Q: What does r2SCAN+rVV10 give for ScTaS4 (P2/c)?
A: The net magnetic moment μ is 0.00 μB per atom.

Task: estimate the an independent-particle absorption spectrum (r2SCAN+rVV10, shifted to HSE06's gap) result for Br1 Ca1 Cl2 In1 (No. 63).
Answer: birefringence value (Δn) at λ = 589 nm 0.074, 589 nm refractive index 2.05 and theoretical energy of the absorption threshold above the fundamental gap 0.09 eV

Q: What does r2SCAN+rVV10 give for Cu1 O1 Se1 Y1 (No. 129)?
A: The static dielectric constant κ is 17.7.

Q: What does HSE06, on the structure from r2SCAN+rVV10 give for Cs3 Hf2 S10 Sc3 (No. 8)?
A: The optical dielectric constant ε∞ calculated with HSE06 is 4.78.

Task: estimate the PBEsol, with the gap widened to HSE06's result for Cs1 O2 Sb1 (No. 15).
Answer: optical dielectric constant ε∞ with the gap opened to match HSE06 3.3 and static dielectric constant with the band gap corrected to the HSE06 value 10.2

Task: estimate the DFT (r2SCAN) result for I1 Li1 Tl1 (No. 129).
Answer: formation energy per atom -0.84 eV per atom

Task: estimate the DFT (r2SCAN) result for As1 Bi1 Ge1 O6 (No. 149).
Answer: cell volume per atom 11.8 Å^3/atom

Q: What does DFT-PBE give for Ac1 Si2 Tc2 (No. 139)?
A: The mass density is 8.15 g/cm3, the energy above the convex hull of competing phases is -73 meV atom⁻¹, the E_coh is 5.84 eV per atom and the DOS(EF) is 1.14 per eV per atom.

Task: estimate the PBEsol, at 300 K with vibrations result for B2 Co2 Lu1 (No. 139).
Answer: atomic volume at 300 K with phonon contributions (PBEsol) 10.80 Å^3/atom

Q: What does r2SCAN+rVV10 give for Ba1 Na2 P2 Rb2 (No. 166)?
A: The theoretical Kane energy parameter of the lowest vertical band-to-band transition is 3.07 eV.

Task: estimate the r2SCAN+rVV10 result for K1 Li1 Te1 (No. 194).
Answer: formation energy per atom -1.22 eV per atom

Q: What does DFT (r2SCAN) give for Ba2 Na2 O2 S4 U1 (No. 2)?
A: The electronic dielectric constant is 4.71, the lowest optic-mode frequency ω_opt,min is 65 1/cm, the maximum phonon frequency ω_max at Γ (with NAC) is 727 1/cm and the Na vibrational wavenumber (in phase with its own images) is 157 1/cm.

Q: What does r2SCAN+rVV10 give for CsAgF6 (R-3)?
A: The mass density is 4.45 g/cm3, the energy above the convex hull of competing phases is -39 meV atom⁻¹ and the E_coh is 2.72 eV per atom.

Task: estimate the DFT (r2SCAN) result for full-Heusler Co2FeGa.
Answer: formation energy per atom -0.25 eV per atom
When it is measured, the formation enthalpy is -103 kJ/mol (give or take 0.027, at 298 K, by direct synthesis calorimetry).

Task: estimate the r2SCAN+rVV10 result for As2 S1 Sn1 (No. 11).
Answer: mass density 5.20 g/cm3, energy above the convex hull of competing phases 8 meV atom⁻¹ and E_coh 3.42 eV per atom

Task: estimate the DFT (r2SCAN) result for Ni1 Sn2 Sr1 (No. 63).
Answer: formation energy per atom -0.52 eV per atom

Task: estimate the DFT (r2SCAN) result for Bi1 Na1 Te2 (No. 166) (temperature: 600, carriers: holes, doping: 19).
Answer: hole deformation potential 1.6 eV and ion-clamped dielectric constant passed to AMSET 11.9

Task: estimate the BSE on r2SCAN result for orthorhombic beryllium silicon nitride (No. 33).
Answer: X-ray linear dichroism (XLD) at the beryllium K edge 3.5 Mb and BSE core-exciton binding energy of the first Be K-edge peak 0.6 eV

Q: What does r2SCAN+rVV10 give for Al1 Bi2 Br1 Cl4 Se2 (No. 2)?
A: The formation energy per atom is -1.18 eV per atom.

Task: estimate the HSE06+D3 result for NbSe2Br2 (C2/m).
Answer: theoretical Eg (direct) 1.64 eV, mass density 5.66 g/cm3 and energy above the convex hull of competing phases -35 meV atom⁻¹

Task: estimate the Boltzmann equation in PET-MAD, on a structure that the potential relaxed and DFT didn't result for Ga2ZrSe4 (P-3m1) (temperature: 300).
Answer: off-diagonal share of the lattice thermal conductivity at 300 K in an MLIP-based BTE calculation 1 %, four-phonon scattering rate normalized to the total rate for heat-carrying phonons at 300 K (BTE with MLP force constants) 8 % and phonon mean-free-path at a normalised accumulated thermal conductivity of 0.5 at 300 K (Peierls–Boltzmann equation, ML interatomic potential) 64.8 nm

Task: estimate the DFT (r2SCAN) result for MgRhH2 (P4/mmm).
Answer: ρph(300 K) along the best-conducting direction (r2SCAN) 4.65 μΩ-cm

Task: estimate the r2SCAN+rVV10 result for Br1 Se2 Tl2 (No. 139).
Answer: energy width ΔE of the transparent range above the lowest plasmon resonance 0.00 eV, energy width of the hyperbolic regime 2.09 eV, CIE 1976 a,b chroma 41, L* colour parameter 80, a* (+ red, − green) 0.00 and b* component in CIE L*a*b* color space 41

Task: estimate the DFT (r2SCAN) result for Ag1 K1 P1 Rb1 S4 (No. 82).
Answer: net magnetic moment μ 0.00 μB per atom